First-principles data

formula	space group	case	experimental value	theory	remark	result
Y5AlN6	Cmmm	on the lattice of Sc5AlN6	-	DFT-LDA	-	near-Fermi-level density of states (DOS, window half-width ≈ 0.4 eV) 0.103 states/eV per atom
Ir2PdLi3	Cmmm	-	-	DFT-LDA	-	near-Fermi-level density of states (DOS, window half-width ≈ 0.2 eV) 0.808 states/eV per atom
TiNiCuSi2	I-4m2	on the lattice of ZrNiCuSi2	-	HSE	-	calculated VBM–CBM gap 0.00 eV
PtCd5	Cmmm	on the lattice of PtAu5	-	HSE	-	near-Fermi-level density of states (DOS, window half-width ≈ 0.2 eV) 0.213 states/eV per atom
YGa4AlN6	P3m1	-	-	DFT-LDA	-	E_f -1.03 eV atom⁻¹
ZrO2	P42/nmc	+1% uniaxial strain along [100]	-	LAK	-	strain energy per atom 0.744 meV per atom; uniaxial stress (tension positive) 2.195 GPa
Hf8Ir2AgAu	I4/mmm	-	-	HSE	-	volume 19.7 Å³ per atom
Sb2Se2Te	C2/m	-	Sb2Se2Te (R3m): volume 28.79 Å³/atom (diffraction)	HSE06+D3(BJ)	-	volume 26.8 Å³ per atom
SrPd2In	R-3m	-	-	HSE	-	E_f -0.79 eV atom⁻¹
V3Fe	Pm-3n	-1.5% biaxial strain in the (001) plane	-	GGA-PBEsol	-	min. optical phonon freq. at Γ (imag. as negative) 180.6 cm⁻¹
Co2RhAl3	P4/mmm	-	-	HSE	-	min. optical phonon freq. at Γ (imag. as negative) 141.0 cm⁻¹
Ru2CoAl4	R-3m	-	-	PET-OMat-S (machine-learned potential)	without LO-TO splitting	highest phonon wavenumber at q = 0 (without LO–TO splitting) 340 cm⁻¹
Mg2Sc2Ni	I4/mmm	-2% biaxial strain in the (001) plane	-	r²SCAN	-	strain component in the direction normal to (001) 3.608 %
SrCa2LaRu	P4/mmm	-	-	HISS	-	calculated VBM–CBM gap 0.00 eV
Sr3La4O9	R3	-	-	HSE	-	calculated VBM–CBM gap 4.68 eV
Al2InGa2As5	Cm	+2.4% biaxial strain in the (010) plane	-	PET-OMAD-S+D3(BJ) (machine-learned potential)	without LO-TO splitting	highest phonon wavenumber at q = 0 (without LO–TO splitting) 349 cm⁻¹